First-principles data

a learned potential, harmonic, on a structure that the potential relaxed and DFT didn't gives cadmium thiogallate (CdGa2S4) a lowest zone-center optical phonon frequency (MLIP, imaginary shown as negative) of 86 cm-1, a highest Γ-point phonon frequency without LO-TO splitting (machine-learning potential) of 377 cm-1, a lowest vibrational wavenumber among modes that double the unit cell (machine-learned force field, negative when imaginary) of 46 cm-1, a most negative phonon frequency (MLIP, 0 if no imaginary modes) of 0 cm-1, a phonon ω_max (MLIP) of 407 cm-1 and an average vibrational frequency calculated with a machine-learned force field of 223 cm-1. In experiments on it, the highest zone-centre phonon is 363 cm⁻¹ (single crystal, room-temperature Raman). a learned potential, harmonic, on a structure that the potential relaxed and DFT didn't predicts that Pr3Pt8Ga3 (Immm) has a lowest zone-center optical phonon frequency (MLIP, imaginary shown as negative) of 19 cm-1, a highest Γ-point phonon frequency without LO-TO splitting (machine-learning potential) of 290 cm-1, a lowest vibrational wavenumber among modes that double the unit cell (machine-learned force field, negative when imaginary) of 8 cm-1, a most negative phonon frequency (MLIP, 0 if no imaginary modes) of 0 cm-1, a phonon ω_max (MLIP) of 292 cm-1 and an average vibrational frequency calculated with a machine-learned force field of 114 cm-1. a learned potential, harmonic, on a structure that the potential relaxed and DFT didn't gives V3Mo3Si2 (R32) a lowest zone-center optical phonon frequency (MLIP, imaginary shown as negative) of 189 cm-1, a highest Γ-point phonon frequency without LO-TO splitting (machine-learning potential) of 354 cm-1, a lowest vibrational wavenumber among modes that double the unit cell (machine-learned force field, negative when imaginary) of 128 cm-1, a most negative phonon frequency (MLIP, 0 if no imaginary modes) of 0 cm-1, a phonon ω_max (MLIP) of 371 cm-1 and an average vibrational frequency calculated with a machine-learned force field of 252 cm-1. a learned potential, harmonic, on a structure that the potential relaxed and DFT didn't predicts that Ca2SnO4 (Pbam) has a lowest zone-center optical phonon frequency (MLIP, imaginary shown as negative) of 110 cm-1, a highest Γ-point phonon frequency without LO-TO splitting (machine-learning potential) of 645 cm-1, a lowest vibrational wavenumber among modes that double the unit cell (machine-learned force field, negative when imaginary) of 69 cm-1, a most negative phonon frequency (MLIP, 0 if no imaginary modes) of 0 cm-1, a phonon ω_max (MLIP) of 698 cm-1 and an average vibrational frequency calculated with a machine-learned force field of 344 cm-1. a learned potential, harmonic, on a structure that the potential relaxed and DFT didn't gives HoB6 (Pm-3m) (element: Ho) a lowest zone-center optical phonon frequency (MLIP, imaginary shown as negative) of 120 cm-1, a highest Γ-point phonon frequency without LO-TO splitting (machine-learning potential) of 1370 cm-1, a lowest vibrational wavenumber among modes that double the unit cell (machine-learned force field, negative when imaginary) of 53 cm-1, a most negative phonon frequency (MLIP, 0 if no imaginary modes) of 0 cm-1, a phonon ω_max (MLIP) of 1370 cm-1 and an average vibrational frequency calculated with a machine-learned force field of 609 cm-1. a learned potential, harmonic, on a structure that the potential relaxed and DFT didn't predicts that pseudobrookite-type TiSc2O5 has a lowest zone-center optical phonon frequency (MLIP, imaginary shown as negative) of 116 cm-1, a highest Γ-point phonon frequency without LO-TO splitting (machine-learning potential) of 808 cm-1, a lowest vibrational wavenumber among modes that double the unit cell (machine-learned force field, negative when imaginary) of 66 cm-1, a most negative phonon frequency (MLIP, 0 if no imaginary modes) of 0 cm-1, a phonon ω_max (MLIP) of 911 cm-1 and an average vibrational frequency calculated with a machine-learned force field of 397 cm-1.